Calculated properties

## 3R graphite (carbon), atomically thin sheet, 1 layer thick
rev-vdW-DF2 results
remark: doubtful
work function: 4.40 eV
measured: C (single-layer graphene, P63/mmc): work function 4.57 eV (monolayer)